## SrRaSeTe [R3m]
HSE06 results
computed bandgap energy: 2.6 eV

## MnBaGe [P4/nmm]
r2SCAN+rVV10 results
remark: doubtful: this method may have relaxed the cell to another structure than the given one
cell volume per atom: 31 Å³/atom
experiment: volume 26.93 Å³/atom (diffraction)

## MoLaN2 [P4/mmm]
PET-OMat-S (machine-learned potential) results
formation energy: -1.1 eV atom⁻¹

## RhAsSe [P213], at 10 GPa
PBEsol+DMFT results
max. long-lived d moment (PM state): 0.008 μ_B
largest equal-time local magnetic moment of any d shell: 1.165 μ_B

## NiAu7 [Fm-3m]
EAM (force field) results
polycrystalline longitudinal elastic wave velocity v_l: 3.419 km/s
transverse sound velocity v_t of the polycrystalline aggregate: 1.351 km/s
Debye characteristic temperature from elastic data: 179.7 K

## Lu2MgGeO6 [R3]
r2SCAN results
formation energy: -3.1 eV atom⁻¹

## PdYSi2 [R-3m]
MACE-MPA-0 (machine-learned potential) results
formation energy: -0.8 eV atom⁻¹

## InAgTe2 [P-4m2]
r2SCAN results
remark: doubtful: two programs disagree under PBEsol
in-plane (⊥ c) lattice thermal conductivity at 300 K: 2.529 W/(m K)
experiment: InAgTe2 (I-42d): thermal conductivity 2.05 W/(m K) (polycrystal, 295 K, laser flash)

## SnSiSSe3 [P3m1]
optB88-vdW results
computed bandgap energy: 0.4 eV

## HfNi2Si3 [P-4m2]
SevenNet-l3i5 (machine-learned potential) results
formation energy: -0.5 eV atom⁻¹

## TiGaB [P-6m2]
HSE06 results
elastic stiffness constant C33: 266.7 GPa
elastic stiffness constant C44: 129.8 GPa
Poisson's ratio (Voigt–Reuss–Hill average): 0.246
polycrystalline longitudinal elastic wave velocity v_l: 7.264 km/s
transverse sound velocity v_t of the polycrystalline aggregate: 4.216 km/s
Debye characteristic temperature from elastic data: 607.1 K

## AgBa2As [R-3m]
DD-RSH-CAM results
computed direct band gap: 1.268 eV